First-principles data

At the HSE06+D3(BJ) level, MgZnO2 [No. 166] (+0.5% uniaxial strain parallel to [11-20]) shows a theoretical minimum direct band gap of 4.025 eV. Experimentally, MgZnO2 (alloy, P63mc) has a band gap of 4.5 eV (film).